Calculated properties

Q: What does HSE06 give for MgCoGeO4 (Imma) (remark: doubtful)?
A: The calculated max. energy gap near EF is 3.270 eV.

Q: What does HSE06@PBE give for GaAl4P5(100) surface (No. 44) (5.8 Å thick)?
A: The calculated direct gap Eg,dir is 1.279 eV.

Task: estimate the PBE result for Ga2AlN3 (No. 8).
Answer: one-third of the trace of the high-frequency dielectric tensor 5.436 and mean long-wavelength refractive index 2.332

Q: What does r2SCAN give for GaAl2Sb2As(100) surface (No. 44) (8.6 Å thick)?
A: The surface formation energy is 0.63 J/m^2.

Task: estimate the LDA result for NiN2O6 (No. 205).
Answer: calculated electronic gap between occupied and empty levels 1.073 eV

Q: What does MS2 give for Al3GaO6 (R3) (remark: doubtful: it includes the strain energy of another functional's geometry)?
A: The ΔEf is -2.78 eV per atom.

Task: estimate the PBEsol result for Ge3Si2C(11-20) surface (No. 156) (3.7 Å thick).
Answer: surface formation energy 0.74 J/m^2

Task: estimate the PW91 result for MgCd2Zn3O6 (No. 146).
Answer: me* 0.15 m_0

Q: What does PBE+D3(BJ) give for a neutral Sn_{i} center in SnSi4C5 (No. 119) (50-site supercell, all Δμ = 0 relative to the elemental phases) (remark: doubtful: it includes the strain energy of another functional's geometry)?
A: The energy of formation is 9.71 eV.

Q: What does r2SCAN give for a neutral Vac_{C} center in Ti2HfCN2 (No. 44) (30-site supercell, all Δμ = 0 relative to the elemental phases)?
A: The energy of formation is 1.81 eV.

Q: What does HSE06@PBE give for a two-dimensional (2D) nanosheet of SnGeSe2 (No. 11) (number of layers: 1)?
A: The electron affinity χ is 3.77 eV.

Task: estimate the r2SCAN+D3(BJ) result for a two-dimensional (2D) nanosheet of SnGeS2Se2 (No. 12) (number of layers: 1).
Answer: ΔEf -0.27 eV per atom

Q: What does PBE+D3(BJ) give for a Bi_{Mo} center in MoNbSe4 (No. 187) (substituted fraction x = 1/4) (remark: doubtful)?
A: The density of electronic states g(E) within roughly 0.4 eV on either side of the Fermi level is 0.599 states/eV per atom.

Task: estimate the PBEsol result for a Sb_{Sn} center (site 4 of 4) in Sn4GeSeTe4 (No. 8) (substituted fraction x = 1/12).
Answer: calculated electronic gap between occupied and empty levels 0.000 eV

Task: estimate the PBE result for a two-dimensional (2D) nanosheet of Sc2SeTeS (remark: doubtful: it includes the strain energy of another functional's geometry).
Answer: E_mix (reference: Sc2SeTe2 and Sc2SeS2 sheets of the same type) 43.38 meV per atom

Q: What does PBE give for a sheet of TaMoSe4?
A: The unit-cell edge length a is 3.403 Å, the unit-cell parameter b is 5.903 Å and the separation of the outermost nuclei along the surface normal is 3.350 Å.

Q: What does PBE0 give for a Pb_{In} center in InP (indium(III) phosphide) (No. 119) (doped at 1 in 16, biaxially strained by -0.5% in the (001) plane) (remark: doubtful: the step to a band edge, which was taken from another method's bands, may not hold here)?
A: The calculated electronic gap between occupied and empty levels is 0.424 eV.

Task: estimate the PBE result for Mn2Fe3(001) surface (No. 71) (12.5 Å thick) (remark: doubtful).
Answer: net magnetization 0.49 Bohr magnetons per atom

Experimentally, SiC (F-43m) has a volume of 10.35 Å³/atom (diffraction).
Task: estimate the SCAN result for 3C-SiC (F-43m).
Answer: atomic volume 10.3 Å³ per atom

Q: What does PBE give for the (100) surface plane of Nb2C (niobium subcarbide) (No. 62) (5.4 Å thick) (remark: doubtful: it includes the strain energy of another functional's geometry)?
A: The surface formation energy is 3.09 J/m^2.

Task: estimate the PBEsol result for TiTaAl4(010) surface (No. 38) (7.9 Å thick) (remark: doubtful: it includes the strain energy of another functional's geometry).
Answer: surface formation energy 2.05 J/m^2

Task: estimate the PBE result for TiSnO4(100) surface (No. 119) (7.7 Å thick).
Answer: electron affinity χ 4.46 eV

Task: estimate the PBEsol result for the (11-20) surface of CoAl (P-6m2) (8.1 Å film).
Answer: average nearest-neighbor distance 2.368 Å, film thickness measured between the outermost atomic centers 6.991 Å and separation of the closest pair of atoms 2.317 Å

Q: What does SevenNet-0 (machine-learned potential) give for Ru2Co3Si5 (No. 123)?
A: The ΔEf is -0.49 eV per atom.

Q: What does PBEsol give for InAl4GaN6 (No. 1)?
A: The atomic volume is 11.3 Å³ per atom.

Q: What does PBE give for the (0001) surface of Fe4CoNi2 (R-3m) (11.5 Å film)?
A: The density of electronic states g(E) within roughly 0.2 eV on either side of the Fermi level is 0.961 states/eV per atom, the spin polarization near the Fermi level is -64.51 % and the largest local magnetic moment (spin contribution) is 3.016 μB.

Q: What does rVV10 give for a two-dimensional (2D) nanosheet of 1T-Sc2CCl2 (number of layers: 1)?
A: The calculated band gap is 0.89 eV.

Task: estimate the PBE+D3(BJ) result for Al2InGaTeSe3 (No. 8).
Answer: avg. distance from In to its 4 NNs 2.671 Å and avg. distance from Al to its 4 NNs 2.502 Å

Task: estimate the PBE result for CrTiZrN3(010) surface (No. 44) (4.4 Å thick).
Answer: average nearest-neighbor distance 2.093 Å, film thickness measured between the outermost atomic centers 2.586 Å and separation of the closest pair of atoms 2.033 Å

Q: What does PET-MAD-S 1.6 (machine-learned potential) give for Cd4ZnTe5(100) surface (No. 44) (6.9 Å thick)?
A: The surface formation energy is 0.32 J/m^2.

Task: estimate the rev-vdW-DF2 result for a two-dimensional (2D) nanosheet of FeSe (iron(II) selenide) (No. 129) (number of layers: 2) (remark: doubtful).
Answer: average nearest-neighbor distance 2.299 Å, separation of the outermost nuclei along the surface normal 8.291 Å and average interlayer spacing 5.482 Å

Task: estimate the r2SCAN result for ScZn2Te3H(11-20) surface (No. 187) (7.8 Å thick).
Answer: IP 5.45 eV